First-principles data

Within DFT (r2SCAN), ordered Mg₂Hf₀.₅Zr₀.₅O₄ (space group C2/m, no. 12) is found to have a calculated band gap of 4.58 eV.

TaPt₂Te₆ (space group C2/m, no. 12) (at 1.5 GPa) was studied in r2SCAN+rVV10, where its calculated band gap equals 0.00 eV.

Within DFT (r2SCAN), defect chalcopyrite ZnGa₂Se₄ (+1% biaxial strain in the (001) plane) is found to have a calculated band gap of 2.01 eV. Experimentally, unstrained ZnGa2Se4 (defect chalcopyrite, I-4) has a band gap of 2.2 eV (298 K, approximate).

ordered Ta₁.₅Nb₀.₅O₅ (space group Amm2, no. 38) (-3.6% biaxial strain in the (001) plane) was studied in HSE06@PBE, where its calculated band gap equals 4.92 eV.

Within r2SCAN+rVV10, TiWO₅ (space group Pm, no. 6) (+2% biaxial strain in the (001) plane) is found to have a calculated band gap of 1.63 eV.

Within RPBE, FeSi-type RuSi (space group P2₁3, no. 198) is found to have a calculated band gap of 0.25 eV. Experimentally, RuSi (P213) has a band gap of 0.31 eV (activated resistivity).

Cs₂LiGaH₄F₂ (space group C2/m, no. 12) (+2% uniaxial strain along [001]) was studied in HSE06@PBE, where its calculated band gap equals 3.51 eV.

In₇P₅As₂ (space group Imm2, no. 44) (Imm2 order with 43% unlike pairs) was studied in DFT (PBE), where its calculated band gap equals 0.29 eV.

perovskite KMgF3 (space group Pm-3m) (+3% biaxial strain in the (001) plane, other dimensions held) was studied in GW (G0W0@LDA), where its calculated band gap equals 11.21 eV.

Within GW (G0W0@PBE), ordered Hf₀.₅Zr₀.₅O₂ (space group Pmmn, no. 59) (+2% biaxial strain in the (001) plane) is found to have a calculated band gap of 5.38 eV.

Zr4CAs4 (space group I4/mmm) (-3.6% biaxial strain in the (001) plane) was studied in DFT (r2SCAN), where its calculated band gap equals 0.00 eV.

ordered Ti₀.₅Zr₀.₅O₂ (space group P-4m2, no. 115) was studied in DFT (r2SCAN), where its calculated band gap equals 2.78 eV. Experimentally, Ti0.5Zr0.5O2 (alloy, Pbcn) has a band gap of 3.65 eV (diffuse reflectance at room temperature).

zincblende ZnO (+3% uniaxial strain along [111], other dimensions held) was studied in DFT (PBEsol), where its calculated band gap equals 0.51 eV. In experiments on unstrained ZnO (zinc blende, F-43m), the band gap is 3.27 eV.

ordered Mg₀.₅Zn₀.₅O (space group P-4m2, no. 115) (+3.6% shear strain between [100] and [001]) was studied in TPSS, where its calculated band gap equals 2.07 eV. As measured, Mg0.5Zn0.5O (alloy) has a band gap of 4.5 eV (film).

ordered Mg₀.₇₅Zn₀.₂₅O (space group P4/mmm, no. 123) (at 20 GPa) was studied in DFT (LDA), where its calculated band gap equals 3.19 eV.

MoGeSi (space group I4mm, no. 107) (+1.5% uniaxial strain along [001], other dimensions held) was studied in DFT (LDA), where its calculated band gap equals 0.00 eV.

Within GW (G0W0@PBE), cubic SrTiO₃ (at 4 GPa) is found to have a calculated band gap of 3.37 eV. As measured, SrTiO3 (perovskite, Pm-3m) at ambient pressure has a band gap of 3.3 eV.

Within GW (G0W0@PBEsol), CaHfO₂S (space group P4/mmm, no. 123) is found to have a calculated band gap of 3.48 eV.

CuAsO₂ (space group P4mm, no. 99) was studied in DFT (PBE), where its calculated band gap equals 0.00 eV.

Heusler LiAg2Sn (space group Fm-3m) was studied in DFT (LDA), where its calculated band gap equals 0.00 eV.

WGePbO₆ (space group P2, no. 3) was studied in HSE06@PBE, where its calculated band gap equals 4.89 eV.

Within GW (G0W0@PBE), wurtzite CdSe (space group P63mc) is found to have a calculated band gap of 1.34 eV. In the lab, it shows a band gap of 1.74 eV (α, 298 K).

Al₃B₅N₈ (space group Amm2, no. 38) (at 6 GPa) was studied in r2SCAN+rVV10, where its calculated band gap equals 3.08 eV.

NbWS₂Se₂ (space group P-6m2, no. 187) (+3% biaxial strain in the (0001) plane) was studied in GFN1-xTB (tight binding), where its calculated band gap equals 0.00 eV.